Simulation summary

formula  space group  experiment  functional  result
CmHCl2  R3m  -  r2SCAN+rVV10  max. atomic-sphere spin moment ms 6.25 μ_B
LaCr4Al8  I4/mmm  -  r2SCAN  max. atomic-sphere spin moment ms 3.02 μ_B; altermagnetic stabilisation energy, min E_other − min EAM -191 meV per magnetic atom
SrRuO3  P63mc  SrRuO3 (perovskite, Pnma): ordered moment 1.4 μB (for Ru, neutron diffraction)  r2SCAN  max. atomic-sphere spin moment ms 0.68 μ_B; altermagnetic stabilisation energy, min E_other − min EAM -84 meV per magnetic atom
BaMnSiSe4  P21/m  -  r2SCAN+rVV10  max. atomic-sphere spin moment ms 4.32 μ_B
EuMg2Sb2  P-3m1  -  r2SCAN+rVV10  max. atomic-sphere spin moment ms 6.92 μ_B
CaFe4(PO4)4  P-1  -  r2SCAN+U  max. atomic-sphere spin moment ms 3.89 μ_B
Ni2Rh2Ir5  C2/m  -  r2SCAN  max. atomic-sphere spin moment ms 0.63 μ_B
TaV2O6  P1  -  r2SCAN+U  max. atomic-sphere spin moment ms 1.46 μ_B
BaLaCuO2(BO3)  P4bm  -  r2SCAN  max. atomic-sphere spin moment ms 0.51 μ_B; mean spin splitting ⟨ΔEs⟩ of the filled bands (topmost 1 eV) 0.011 eV; mean spin splitting ⟨ΔEs⟩ of the empty bands (lowest 1 eV) 0.007 eV; altermagnetic stabilisation energy, min E_other − min EAM 0.0 meV per magnetic atom
MnZrF6  R-3  -  r2SCAN+U  max. atomic-sphere spin moment ms 4.28 μ_B
SrLaCrO4  I4mm  SrLaCrO4 (tetragonal K2NiF4-type layered perovskite, I4/mmm): ordered moment 2.25 μB (single crystal, for Cr, 4 K, single-crystal neutron diffraction)  r2SCAN+U  max. atomic-sphere spin moment ms 2.32 μ_B
Na3Tc2O6  C2/m  -  r2SCAN  max. atomic-sphere spin moment ms 1.37 μ_B
BiMnS2Br  C2/m  -  r2SCAN  max. atomic-sphere spin moment ms 4.39 μ_B
Sr2MnMoO6  P1  Sr2MnMoO6 (P21/c): ordered moment 4.17 μB (for Mn, 1.8 K, neutron powder diffraction)  r2SCAN+U  max. atomic-sphere spin moment ms 4.03 μ_B
ScTi2Zn2  C2/m  -  r2SCAN  max. atomic-sphere spin moment ms 0.74 μ_B
Fe4CuAl5  P4/mmm  -  r2SCAN  max. atomic-sphere spin moment ms 2.12 μ_B